DFT results

AM05 gives WMo2 in Cmcm a D(E) averaged from about 0.2 eV below to about 0.2 eV above EF of 0.577 states/eV per atom. DFT-PBEsol gives famatinite Cu3SbS4 (uniaxial strain ε = -1% along [100]) a D(E) averaged from about 0.2 eV below to about 0.2 eV above EF of 0.264 states/eV per atom, an E(ε) − E(0) of 0.281 meV atom⁻¹ and a uniaxial normal stress (compression negative) of -0.488 GPa. DFT (LDA) gives HfNi2Si2 in I4/mmm (+2% uniaxial strain along [001], other dimensions held) a D(E) averaged from about 0.2 eV below to about 0.2 eV above EF of 0.548 states/eV per atom, an E(ε) − E(0) of 4.748 meV atom⁻¹ and a uniaxial normal stress (compression negative) of 5.905 GPa. In experiments on PdCoO2 (R-3m), the plasma energy is 0.285 eV (along c, at room temperature, from a fit to reflectance spectra, on a single crystal). DFT-r2SCAN gives PdCoO2 delafossite ([11-20], [0001] shear strain component = +3.6%) a D(E) averaged from about 0.2 eV below to about 0.2 eV above EF of 0.129 states/eV per atom, a Drude plasma energy ħω_p averaged over directions of 3.752 eV, a direction-averaged ρλ of 23.31 10⁻¹⁶ Ω m², an E(ε) − E(0) of 2.539 meV atom⁻¹ and a shear stress component of 2.211 GPa. HSE03 predicts that fluorite-type CoSi2 in Fm-3m ([110], [001] shear strain component = +2.25%) has a D(E) averaged from about 0.2 eV below to about 0.2 eV above EF of 0.273 states/eV per atom, a mean Fermi velocity ⟨vF⟩ of 9.224 10⁵ m/s, an E(ε) − E(0) of 2.026 meV atom⁻¹ and a shear stress component of 2.347 GPa. r²SCAN+rVV10 predicts that NbIrCo4 in F-43m has a D(E) averaged from about 0.2 eV below to about 0.2 eV above EF of 0.895 states/eV per atom, a spin polarization near the Fermi level of -57.37 % and a largest local magnetic moment (spin contribution) of 1.936 Bohr magnetons. DFT-r2SCAN predicts that CaMgPd2Ge2 in P-3m1 has a D(E) averaged from about 0.2 eV below to about 0.2 eV above EF of 0.410 states/eV per atom, a Drude plasma energy ħω_p averaged over directions of 5.602 eV, an intraband plasma frequency ωp (E ∥ ab) of 6.537 eV, a Drude plasma frequency for light polarized along c of 2.949 eV, a direction-averaged ρλ of 11.97 10⁻¹⁶ Ω m² and an in-plane ρλ product of 9.192 10⁻¹⁶ Ω m². DFT-r2SCAN predicts that Y2Pt2Au in Immm (remark: doubtful: the average over energy may be far from the value at the Fermi level itself, and can even change the other way) has a D(E) averaged from about 0.2 eV below to about 0.2 eV above EF of 0.419 states/eV per atom. DFT (LDA) predicts that IrRh2Zn in I4/mmm has a D(E) averaged from about 0.2 eV below to about 0.2 eV above EF of 0.748 states/eV per atom and a mean Fermi velocity ⟨vF⟩ of 3.551 10⁵ m/s. DFT-PBEsol gives NiAs-type TiS (uniaxial strain ε = -1.2% along [1-100]) a D(E) averaged from about 0.2 eV below to about 0.2 eV above EF of 0.533 states/eV per atom, a mean Fermi velocity ⟨vF⟩ of 2.774 10⁵ m/s, an E(ε) − E(0) of 0.946 meV atom⁻¹ and a uniaxial normal stress (compression negative) of -2.081 GPa. MVS predicts that Lu2Ni2Ga in Immm has a D(E) averaged from about 0.2 eV below to about 0.2 eV above EF of 0.529 states/eV per atom. MS0 gives La3In2 in I4/mmm a D(E) averaged from about 0.2 eV below to about 0.2 eV above EF of 1.239 states/eV per atom.